DFT results

Compound & Space group & System & experiment & Functional & Remark & Result \\
\hline
YCo2Ge2 & Fmmm & - & - & hybrid DFT (HSE06) & - & computed band gap 0.00 eV \\
CdI2-type PdTe$_2$ & - & -2% [11-20] uniaxial strain & - & DFT (r2SCAN) & without LO-TO splitting & highest zone-center phonon frequency 182 cm⁻¹ \\
TaNbV & Imma & - & - & DFT (r2SCAN) & - & density of states within about 0.4 eV of the Fermi level 1.030 states/eV per atom; highest zone-centre vibration of the computed cell 368.1 cm⁻¹; energy of mixing from TaV2 and TaNb2 in the Fd-3m structure 26.87 meV/atom \\
Nb2IrAl3 & P63/mmc & - & - & PBEsol+DMFT & - & largest lasting moment of a d shell in the paramagnet 0.086 μB; largest instantaneous moment of a d shell 1.746 μB; mass enhancement of the quasiparticles 1.079 \\
Al$_3$AsSb$_2$ & Imm2 & at 4.5 GPa & - & PBE0 & - & computed smallest direct gap 2.352 eV \\
Mg$_4$AgAl & I422 & - & - & SCAN & - & density of states within about 0.2 eV of the Fermi level 0.350 states/eV per atom \\
NaAlS2 & R3m & - & - & WC & - & computed band gap 2.40 eV \\
AgHg2InSe2S2 & Fmm2 & - & - & hybrid DFT (HSE06) & - & volume 27.1 Å³ per atom \\
RbKNa$_2$S$_2$ & P4mm & - & - & MACE-MPA-0 (machine-learned potential) & - & energy of mixing from KNaS and RbNaS in the P4/nmm structure 3.431 meV/atom \\
TaWCN & Pmn2$_1$ & - & - & DFT (PBEsol) & - & volume 10.3 Å³ per atom \\
CuAl & Pm-3m & +1.6% isotropic strain within the (001) plane & unstrained CuAl (C2/m): band gap = 0 eV (metallic, no gap) & hybrid DFT (HSE06) & - & computed band gap 0.00 eV \\
Ga$_5$P$_3$Se$_3$ & Pmm2 & - & - & SCAN+rVV10 & - & computed band gap 0.99 eV \\
Ca$_2$PdCuAl$_4$ & Amm2 & - & - & DFT (r2SCAN) & - & volume 19.6 Å³ per atom \\
Na$_2$TiTeO$_6$ & R3 & -0.8% isotropic strain within the (0001) plane & - & DFT (r2SCAN) & - & energy relative to the unstrained cell 1.507 meV/atom; mean in-plane stress, positive in tension -2.461 GPa \\
Au4 Ca1 Sr1 Y2 Zn4 & C2/m & biaxial ε$_{∥}$ = -2.4%, (001) plane & - & hybrid DFT (HSE06) & - & volume 22.2 Å³ per atom \\
Li2GeO3 & Cc & - & Li2GeO3 (orthorhombic, Cmc21): refractive index = 1.73 (at 589 nm, single value) & DFT (PBEsol) & - & lowest optical phonon at the zone centre (negative if imaginary) 129.2 cm⁻¹; mean electronic relative permittivity 3.097; long-wavelength refractive index (mean over directions) 1.760 \\
Ti$_2$Al$_3$ & Fdd2 & - & - & PET-OMAD-S (machine-learned potential) & - & volume 15.9 Å³ per atom \\
ZrAuCu & P-6m2 & - & - & EAM (force field) & - & lowest optical phonon at the zone centre (negative if imaginary) -38.27 cm⁻¹ \\
InGaAs$_2$ & Cm & biaxially strained by +1.5% in the (001) plane, cell otherwise fixed & Ga0.5In0.5As (alloy): band gap = 0.8 eV (polycrystal, 100 K, direct, n = 5e16 to 2.5e18 cm-3, photoconductivity) & hybrid DFT (HSE06) & - & computed band gap 0.49 eV \\
BeTe & F-43m & +1% biaxial strain in the (111) plane & unstrained BeTe (F-43m): smallest direct gap = 4.2 eV & WC & - & computed smallest direct gap 3.385 eV \\
PbSnTe2 & R3m & +2.4% uniaxial strain along [1-100], other dimensions held & unstrained Pb0.5Sn0.5Te (alloy, cubic rocksalt, Fm-3m): highest zone-centre phonon = 41.13 cm⁻¹ (300 K, inelastic neutron scattering) & DFT (LDA) & without LO-TO splitting & highest zone-center phonon frequency 137 cm⁻¹ \\
Pb3SnS4 & Amm2 & +0.8% biaxial strain in the (001) plane & - & optB86b-vdW & - & computed band gap 0.88 eV \\
NbCoNiAl & F-43m & -1% [111] uniaxial strain & - & hybrid DFT (HSE06) & doubtful & volume 13.3 Å³ per atom \\
stannite Ag$_2$ZnSnS$_4$ & - & +0.5% isotropic strain within the (001) plane & - & CAM-B3LYP & - & lowest optical phonon at the zone centre (negative if imaginary) 55.05 cm⁻¹ \\
Ba$_3$PtO$_4$ & I4/mmm & - & - & optB88-vdW & doubtful & hole mass (harmonic mean over directions) 2.578 m_e \\
Hf$_2$TiSe$_6$ & R-3 & - & - & rVV10 & - & volume 24.7 Å³ per atom \\
IrAg$_2$CuAl$_4$ & P3m1 & -0.8% [11-20] uniaxial strain & - & DFT (r2SCAN) & - & lattice constant a 4.226 Å; lattice constant c 8.152 Å; density 7.679 g/cm³; mean distance to the nearest neighbour 2.544 Å; shortest distance from Cu to its first shell of neighbours 2.430 Å; longest distance from Cu to its first shell of neighbours 2.925 Å \\
NiAs-type MgSe & - & - & MgSe (cubic): density = 4.2 g/cm³ & DFT (r2SCAN) & - & lattice constant a 3.841 Å; lattice constant c 6.404 Å; density 4.192 g/cm³; mean distance to the nearest neighbour 2.735 Å \\
Nb$_2$TiC$_3$ & Immm & - & - & DFT (PBEsol) & - & longitudinal speed of sound in a polycrystal 9.182 km/s; transverse speed of sound in a polycrystal 5.538 km/s; elastic Debye temperature 828.3 K \\
CaYIrRh$_3$ & R3m & under +2.4% shear between [0001] and [1-100] & - & DFT (PBEsol) & - & lowest optical phonon at the zone centre (negative if imaginary) 84.66 cm⁻¹ \\
La$_2$Rh & Fm-3m & - & - & DFT (r2SCAN) & - & volume 29.5 Å³ per atom \\
MgInGaO$_4$ & R3m & -1% isotropic strain within the (0001) plane & - & HSE06+BSE & - & refractive index at 589 nm with excitons 1.966 \\